DFT results

Crystal; Symmetry; System; measured; Theory; Remark; Result
tetragonal ZrAu6Al; P4/mmm, No. 123; -; -; PBEsol; -; bulk modulus 158 GPa
monoclinic Ag5SbS4; C2/m, No. 12; +2% uniaxial deformation along [100]; unstrained Ag5SbS4 (Cmc21): volume 21.06 Å³/atom (diffraction); MACE-MPA-0 (machine-learned potential); -; cell volume per atom 20.6 Å³/atom
TbMn4Au; F-43m; -; -; SevenNet-0 (machine-learned potential); not the ground state; cell volume per atom 14.9 Å³/atom
cubic In2WBr6; Fm-3m, No. 225; -; -; MACE-MPA-0 (machine-learned potential); -; cell volume per atom 32.2 Å³/atom
rhombohedral Hg4BeSe2Te3; R3m, No. 160; -; -; MACE-MPA-0 (machine-learned potential); -; lowest q = 0 optical phonon frequency ν_opt (minus sign if imaginary) 18.77 cm⁻¹
monoclinic KNaThCl6; Cm, No. 8; with the lattice vectors of KNaPuCl6; -; HSE06; -; computed minimum direct band gap 6.607 eV
tetragonal FeBiO4; I41/a, No. 88; at p = 3 GPa; -; r²SCAN; -; magnetization M 0.50 Bohr magnetons per atom
tetragonal Rb2TeCl4Br2; I4/mmm, No. 139; -1.6% uniaxial deformation along [110]; -; PBEsol+D3; -; computed minimum direct band gap 2.574 eV
Co3PtNi2; P3m1; -; -; SevenNet-l3i5 (machine-learned potential); -; "elastic constant C44 60.22 GPa; Voigt-Reuss-Hill Poisson ratio ν_VRH 0.287; isotropic aggregate V_P 4.525 km s⁻¹; transverse wave speed c_T in a polycrystalline solid 2.474 km s⁻¹; Debye temperature (elastic) 359.8 K"
rhombohedral Ni2CuAl4; R3m, No. 160; -; -; r²SCAN+rVV10; -; density of states N(E) averaged over approximately E_F ± 0.2 eV 0.423 states/eV per atom
YSc2AlN4; C2/m; -1% biaxial strain in the (010) plane; -; r²SCAN; -; computed minimum direct band gap 1.612 eV
N-Nb2O5; -; (001) biaxial strain, ε = -2%; -; PBEsol; -; "energy difference ΔE with respect to the unstrained lattice 13.96 meV/atom; ⟨σ_∥⟩ (tension positive) -7.906 GPa"
monoclinic Ti2Nb5; C2/m, No. 12; -; -; MACE-MPA-0 (machine-learned potential); -; bulk modulus 123 GPa
orthorhombic Co2InAg3Al4; Amm2, No. 38; -; -; HSE06; -; computed bandgap 0.00 eV
trigonal Fe3Al2Sn; P-3m1, No. 164; -; -; r²SCAN; doubtful; lowest q = 0 optical phonon frequency ν_opt (minus sign if imaginary) 21.36 cm⁻¹
SiGe7P16; R-3; -; -; PET-OMat-S (machine-learned potential); -; formation energy from the elements 0.04 eV per atom
tetragonal Ir4AgGa3; P4/mmm, No. 123; -; -; SCAN+rVV10; doubtful; density of states N(E) averaged over approximately E_F ± 0.2 eV 0.329 states/eV per atom
IBr3; P-1; on the lattice of ICl3; -; r²SCAN+D3(BJ); -; directional harmonic mean hole mass ⟨1/m_h*⟩⁻¹ 1.551 m0
Ca2RuCoSn4; Amm2; +1.5% biaxial strain in the (001) plane; -; r²SCAN; doubtful; density of states N(E) averaged over approximately E_F ± 0.2 eV 0.484 states/eV per atom
La3Mg4Lu; P4/mmm; +2.25% biaxial strain in the (001) plane, other dimensions held; -; PBEsol; -; "density of states N(E) averaged over approximately E_F ± 0.2 eV 1.074 states/eV per atom; energy difference ΔE with respect to the unstrained lattice 7.524 meV/atom; ⟨σ_∥⟩ (tension positive) 1.710 GPa"
trigonal LaZrSbO6; P312, No. 149; -; -; vdW-DF-C09; -; cell volume per atom 14.6 Å³/atom
Co2Al5; R-3m; no spin; -; mTASK; -; density of states N(E) averaged over approximately E_F ± 0.4 eV 0.609 states/eV per atom
monoclinic SnSe; P21/m, No. 11; -1% uniaxial deformation along [100]; unstrained SnSe (Pnma): smallest direct gap 1.3 eV (bulk); rev-vdW-DF2; -; computed minimum direct band gap 0.560 eV
monoclinic Ti5Au7; C2/m, No. 12; -; -; MACE-MPA-0 (machine-learned potential); -; "G_Hill 41.34 GPa; Young's modulus (Voigt–Reuss–Hill average) 113.1 GPa; Voigt-Reuss-Hill Poisson ratio ν_VRH 0.367; isotropic aggregate V_P 3.883 km s⁻¹; transverse wave speed c_T in a polycrystalline solid 1.778 km s⁻¹; Debye temperature (elastic) 231.4 K"
orthorhombic TaCo6Al5; Cmmm, No. 65; -; -; PET-OMat-S (machine-learned potential); -; formation energy from the elements -0.55 eV per atom
cubic Cu2CoSn; F-43m, No. 216; with the lattice vectors of Au2CoSn; -; BEEF-vdW; -; "density of states N(E) averaged over approximately E_F ± 0.2 eV 0.764 states/eV per atom; average electron speed at the Fermi level 3.481 10⁵ m/s; spin polarization P close to the Fermi level -55.58 %; maximum local spin moment 1.568 Bohr magnetons"
AgRbLi2Te2; P4mm; -; -; r²SCAN; -; "elastic constant C11 44.59 GPa; elastic constant C12 0.06 GPa; elastic constant C13 13.05 GPa; elastic constant C33 32.81 GPa; elastic constant C44 -5.19 GPa"
hcp Fe; P63/mmc; spins parallel; Fe (Im-3m): saturation moment per atom 2.22 μB (from saturation magnetisation); WC; -; magnetization M 0.00 Bohr magnetons per atom
orthorhombic Pb2Bi2S7; Imma, No. 74; -; -; MACE-MPA-0 (machine-learned potential); -; lowest q = 0 optical phonon frequency ν_opt (minus sign if imaginary) -109.1 cm⁻¹
monoclinic KLiCdSe2; C2/m, No. 12; -; -; HSE06; -; mean distance between the Se site and its first-shell neighbors 2.633 Å
trigonal Ge2SnS2Te; P-3m1, No. 164; -; -; MACE-MPA-0 (machine-learned potential); -; cell volume per atom 24.0 Å³/atom
rhombohedral Zn2SbTi3O8; R-3m, No. 166; with the lattice vectors of Zn2SbNi3O8; -; PET-OMat-S (machine-learned potential); -; "G_Hill 28.66 GPa; Young's modulus (Voigt–Reuss–Hill average) 81.93 GPa; elastic constant C11 215.9 GPa; elastic constant C12 152.3 GPa; elastic constant C13 208.6 GPa; elastic constant C33 317.6 GPa"